First-principles data

compound & symmetry & case & functional & V/N [A^3/atom] & experiment \\
\hline
Bi4O18Ti9 & P-1, no. 2 & - & r²SCAN & 16.3 & - \\
AuN50Nb29 & Amm2, no. 38 & - & r²SCAN & 13.0 & - \\
GaSb5 & R3m, no. 160 & nonmagnetic calculation & r2SCAN+rVV10 & 30.6 & - \\
alpha-CdP2 & - & - & r2SCAN+rVV10 & 23.1 & volume 23.07 Å³/atom (diffraction) \\
TaTe2 & P-3 & no spin & r2SCAN+rVV10 & 27.4 & TaTe2 (C2/m): volume 26.32 Å³/atom (diffraction) \\
rhombohedral BiAlO3 & R3c & - & HSE06 & 11.1 & - \\
As5H2N2Zr6 & R-3m, no. 166 & - & r2SCAN+D4 & 16.8 & - \\
Ti32CuC28 & R32 & - & r²SCAN & 10.9 & - \\
Ir5Mn & P2/m, no. 10 & - & r²SCAN & 14.1 & - \\
Hf4N3Sn2 & R-3m, no. 166 & - & r²SCAN & 15.5 & - \\
ScPt8 & I4/mmm & - & r²SCAN & 15.5 & - \\
ZrTaC2 & I41/amd & - & r²SCAN & 12.0 & - \\
HfNb5O24Sc6 & P-1, no. 2 & - & r²SCAN & 11.8 & - \\
I6Li3Sc & P31m, no. 157 & - & r²SCAN & 35.9 & - \\
BiGa16Y7 & P6/mmm, no. 191 & - & r²SCAN & 21.1 & - \\
As8S5Se & P1, no. 1 & - & r2SCAN+rVV10 & 27.0 & - \\
Co3Cu8Ni & P-3m1, no. 164 & - & r²SCAN & 11.3 & - \\
In2Al4As6H & C2 & - & r2SCAN+rVV10 & 22.5 & - \\
AlInTe2 & I4/mcm, no. 140 & - & r²SCAN & 31.3 & - \\
ScTiN2 & P4/nmm & - & r²SCAN & 10.4 & - \\
CaIrO3 & P21/c & - & r²SCAN & 11.4 & CaIrO3 (Cmcm): volume 11.31 Å³/atom (293 K, diffraction) \\
Ru5Si3 & Pbam, no. 55 & - & r²SCAN & 12.9 & - \\
Sc2WOs3 & P-3m1 & - & r²SCAN & 15.8 & - \\
O4Ti5 & I4/m, no. 87 & - & r²SCAN & 10.4 & - \\